formula & space group & system & method & remark & result & lab value \\
\hline
cubic Rb2LiBiF6 & Fm-3m & - & HSE06+BSE & - & binding energy of the first direct exciton 1.876 eV; excitation energy of the lowest-lying bright excitonic state 4.833 eV; index of refraction at 589 nm (excitons included) 1.669 & - \\
zircon (ZrSiO4) & - & ε_biax = -1% in the (110) plane & HSE06+BSE & - & binding energy of the first direct exciton 0.922 eV; excitation energy of the lowest-lying bright excitonic state 5.880 eV; index of refraction at 589 nm (excitons included) 2.030 & unstrained ZrSiO4 (zircon, I41/amd): refractive index = 1.923 (white light) \\
monoclinic BaHfSb2O8 & C2/m & - & HSE06+BSE & - & binding energy of the first direct exciton 1.322 eV; excitation energy of the lowest-lying bright excitonic state 3.087 eV; index of refraction at 589 nm (excitons included) 1.919 & - \\
monoclinic C3ClN & P21/m & under 1.5 GPa & HSE06+BSE & - & binding energy of the first direct exciton 2.301 eV & - \\
theta-alumina & - & +3.6% [100] uniaxial strain, lateral dimensions fixed & HSE06+BSE & - & binding energy of the first direct exciton 0.546 eV; excitation energy of the lowest-lying bright excitonic state 5.955 eV; index of refraction at 589 nm (excitons included) 1.778 & unstrained Al2O3 (R-3c): exciton binding = 0.13 eV (from a model of the critical points, by vacuum ultraviolet spectroscopy); unstrained Al2O3 (phase not stated): refractive index = 1.76 (at 500 nm, bulk) \\
hexagonal CsSrCO3F & P-6m2 & ε_biax = -3% in the (11-20) plane & HSE06+BSE & - & binding energy of the first direct exciton 1.930 eV; index of refraction at 589 nm (excitons included) 1.705 & - \\
rhombohedral BaAl2PbO6 & R-3 & - & HSE06+BSE & - & binding energy of the first direct exciton 0.850 eV; excitation energy of the lowest-lying bright excitonic state 3.675 eV; index of refraction at 589 nm (excitons included) 1.980 & - \\
orthorhombic AgC6F5 (pentafluorophenylsilver) & Cmcm & shear strain of +3.38% between the [001] and [100] directions & G0W0+BSE & doubtful: the k-points may have missed a band edge, or a crossing of bands & binding energy of the first direct exciton 1.351 eV & - \\